Calculated properties

Crystal  Symmetry  Theory  Volume [Å³/atom]  experimental value
Y8Ni2Ru  C2/m  r2SCAN  25.0  -
Sc2Ni3Al  P63/mmc  r2SCAN  14.3  -
AcPuN2Br  P21/m  r2SCAN  24.4  -
Hf2Co2Cu  Immm  r2SCAN  15.0  -
LaPaSi2O8  I-4m2  r2SCAN  13.1  -
Sc3RuSi3  C2/m  r2SCAN  17.4  -
K3Sr2TaO6  C2/m  r2SCAN  16.4  -
Y3Au2Sn4  C2/m  r2SCAN  25.4  -
LiGd3SiS7  P63  r2SCAN  20.4  -
Sc4CoAl3  P4/mmm  r2SCAN  18.4  -
Ca4PdAg2  R-3m  r2SCAN  27.3  -
Pt6ZnGa8  R-3  r2SCAN  16.3  -
Na2CaPbF6  R3  r2SCAN  15.2  -
TaV4Ga3  Immm  r2SCAN  14.3  -
K2LiVO4  Cmc21  r2SCAN  15.5  K2LiVO4 (C2/m): volume 15.24 Å³/atom (diffraction)
FrGeH3  Pmn21  r²SCAN+rVV10  19.9  -